First-principles data

[DFT-LDA] cubic Pb₃InPd₁₂ [Im3̄m] (remark: doubtful): density of states within about 0.4 eV of the Fermi level = 0.401 states/eV per atom
[r2SCAN meta-GGA] Cd2SSe [R-3m], Cl substituting for S, 25% Cl (remark: doubtful): density of states within about 0.4 eV of the Fermi level = 0.097 states/eV per atom
[GGA-PBEsol] Pt3Ge2 [Cmcm], Bi substituting for Ge (7-fold site), 12.5% Bi: density of states within about 0.4 eV of the Fermi level = 0.374 states/eV per atom
[GGA-PBE] rhombohedral NiCoGe₂Si₂ [R3m], Al-on-Co substitution, substitution level 1/4: density of states within about 0.4 eV of the Fermi level = 0.346 states/eV per atom
[GGA-PBEsol] rhombohedral Zr₂Hf₃N₅ [R3̄m]: density of states within about 0.4 eV of the Fermi level = 0.289 states/eV per atom
[GGA-PBE] Hf2V2GeSi [P4mm], neutral V interstitial, 24-atom cell: density of states within about 0.4 eV of the Fermi level = 0.567 states/eV per atom
[r2SCAN meta-GGA] trigonal Al₆N₅P [P3m1], neutral N-site vacancy (site 5 of 5), periodic cell with 36 atoms: density of states within about 0.4 eV of the Fermi level = 0.142 states/eV per atom
[r2SCAN meta-GGA] cubic In₃Te₄ [Fd3̄m], neutral interstitial C, periodic cell with 28 atoms (remark: doubtful: the cells may differ in a second way, such as a distortion that only some of them made, so their differences needn't come from the stated change): density of states within about 0.4 eV of the Fermi level = 0.207 states/eV per atom
[GGA-PBE] antiperovskite AgMn₃N [Pm3̄m] (remark: doubtful): density of states within about 0.4 eV of the Fermi level = 0.531 states/eV per atom
[PBE+D3(BJ)] trigonal Mo₃NbS₅Se₃ [P3m1], neutral Se-on-S antisite defect (site 3 of 5), periodic cell with 36 atoms: density of states within about 0.4 eV of the Fermi level = 0.201 states/eV per atom
[GGA-PBEsol] rhombohedral NiCoTa₂Si₂ [R3m], neutral Co-on-Ni antisite defect, periodic cell with 24 atoms (remark: doubtful): density of states within about 0.4 eV of the Fermi level = 0.408 states/eV per atom
[WC] Ta4Mo2SiCN4 [Imm2]: density of states within about 0.4 eV of the Fermi level = 0.354 states/eV per atom
[LAK] tetragonal Nb₂Ti₂CN₃ [I4/mmm], P-on-N substitution (next to 2 Nb and 4 Ti), substitution level 1/12: density of states within about 0.4 eV of the Fermi level = 0.408 states/eV per atom
[PBE+D3(BJ)] trigonal SnNbS₃Se [P3m1], neutral S-site vacancy (site 1 of 3), periodic cell with 24 atoms: density of states within about 0.4 eV of the Fermi level = 0.348 states/eV per atom
[r2SCAN+rVV10] monoclinic PbSnSi₆C₄Ge₄ [Pm]: density of states within about 0.4 eV of the Fermi level = 0.260 states/eV per atom
[r2SCAN meta-GGA] α-Ti, substitutional Mg, 4.17% Mg substitution: density of states within about 0.4 eV of the Fermi level = 1.060 states/eV per atom
[GGA-PBEsol] tetragonal Fe₃P [I4̄]: density of states within about 0.4 eV of the Fermi level = 0.963 states/eV per atom, spin polarisation near the Fermi level = -21.22 %, largest spin moment on one atom = 2.050 μB; vs experiment: ordered moment 2.12 μB (for Fe, neutron diffraction)
[r2SCAN meta-GGA] tetragonal CdNi₂O₄ [I4₁/a], Li-on-Cd substitution, substitution level 1/4: density of states within about 0.4 eV of the Fermi level = 0.216 states/eV per atom, spin polarisation near the Fermi level = 99.78 %, net spin moment of the cell = 7 μB, largest spin moment on one atom = 0.814 μB
[GFN1-xTB (tight binding)] ZrMoS4 [P-6m2] (remark: doubtful: it relaxed to a cell whose proportions differ from the given one's by over 8%): density of states within about 0.4 eV of the Fermi level = 0.203 states/eV per atom, shear modulus (Hill average) = 20.17 GPa, Young's modulus (Hill average) = 53.72 GPa, elastic constant C11 = 128.0 GPa, elastic constant C12 = 54.68 GPa, elastic constant C13 = 17.07 GPa
[GGA-PBEsol] monoclinic PdSeS [P2₁/c]: density of states within about 0.4 eV of the Fermi level = 0.243 states/eV per atom
[r2SCAN meta-GGA] orthorhombic AlCu₂Ti₃ [Pmmn]: density of states within about 0.4 eV of the Fermi level = 0.534 states/eV per atom
[GGA-PBEsol] rhombohedral Ti₃WC₄ [R3̄m], B-on-C substitution (next to 6 Ti), 6.25% B substitution: density of states within about 0.4 eV of the Fermi level = 0.290 states/eV per atom
[DFT-LDA] monoclinic Co₄V₂TiZrSi₄ [Pm]: density of states within about 0.4 eV of the Fermi level = 0.829 states/eV per atom
[GGA-PBEsol] hexagonal Fe₄ZrHf [P6̄m2], neutral Zr-site vacancy, periodic cell with 36 atoms: density of states within about 0.4 eV of the Fermi level = 1.020 states/eV per atom, spin polarisation near the Fermi level = -4.82 %, net spin moment of the cell = 32.23 μB, largest spin moment on one atom = 1.738 μB